MACE-MPA-0 (machine-learned potential) gives tetragonal Ni-Ga-Mg-Al compound Ni$_{6}$Ga$_{4}$MgAl (#139) a volume of 12.6 Å³ per atom.
DFT-r2SCAN predicts that Ca2YS3 (P-3m1) (-3% uniaxial strain along [0001]) has a volume of 21.9 Å³ per atom.
DFT-HSE06 predicts that MoIr7 (Fm-3m) has a density of states within about 0.2 eV of the Fermi level of 0.580 states/eV per atom, a shear modulus (Hill average) of 264.5 GPa, a Young's modulus (Hill average) of 647.2 GPa, an elastic constant C11 of 666.3 GPa, an elastic constant C12 of 251.8 GPa and an elastic constant C44 of 311.3 GPa.
DFT (LDA) predicts that triclinic Ta-Nb-W-Mo compound TaNbW$_{8}$Mo$_{2}$ (#2) (remark: doubtful: it includes the strain energy of another functional's geometry) has an energy of mixing from NbW4Mo and TaW4Mo in the C2/m structure of 0.038 meV/atom.
vdW-DF3-opt1 gives cubic W-Mo compound W$_{3}$Mo$_{5}$ (#229) (remark: doubtful: it includes the strain energy of another functional's geometry) an energy of formation of -0.01 eV per atom.
PET-MAD-S 1.6 (machine-learned potential) predicts that cubic Zr-Pd-Au-Sn compound ZrPdAuSn (#216) has an energy of formation of -0.57 eV per atom.
DFT-HSE06 gives hexagonal Cu-In compound CuIn (#194) (+3% uniaxial strain along [1-100], other dimensions held) (remark: without LO-TO splitting) a top optical phonon of 220 cm⁻¹.
DFT (LDA) predicts that cubic Li-Lu-Ni-Sn compound LiLuNiSn (#216) (remark: doubtful) has a mean electronic relative permittivity of 21.86 and a long-wavelength refractive index (mean over directions) of 4.675.
DFT-PBEsol predicts that tetragonal Li$_{2}$TlAsS$_{4}$ (#121) has a volume of 21.7 Å³ per atom.
DFT-HSE06 predicts that cubic zinc telluride (+2.4% uniaxial strain along [001]) has a computed smallest direct gap of 2.148 eV. As measured, unstrained ZnTe (F-43m) has a band gap of 2.26 eV.
DFT-PBEsol gives In6AlAs6Sb (R3m) (on the lattice of In6AlP6Sb) (remark: without LO-TO splitting) a top optical phonon of 375 cm⁻¹.
DFT-HSE06 predicts that LaScO3 (R-3) has a computed band gap of 5.55 eV. As measured, LaScO3 (Pnma) has a band gap of 6.0 eV (onset of optical conductivity).
B3LYP+SOC gives trigonal HgMg$_{3}$Se$_{3}$Te (#156) (+2.4% biaxial strain in the (11-20) plane, other dimensions held) a computed band gap of 1.04 eV.
DFT-PBEsol predicts that monoclinic InSnI$_{2}$Br (#8) has a mean electron mass of 0.43 electron masses.
DFT-PBEsol gives Tl2In3Cl2Br3 (Cm) (remark: doubtful) a static permittivity of 27.5.
DFT-r2SCAN gives orthorhombic Co-Rh-Ni-Mg compound Co$_{2}$RhNi$_{3}$Mg$_{6}$ (#71) (+2% biaxial strain in the (001) plane) a density of states within about 0.4 eV of the Fermi level of 0.660 states/eV per atom, an energy relative to the unstrained cell of 7.123 meV/atom and a mean in-plane stress, positive in tension of 3.961 GPa.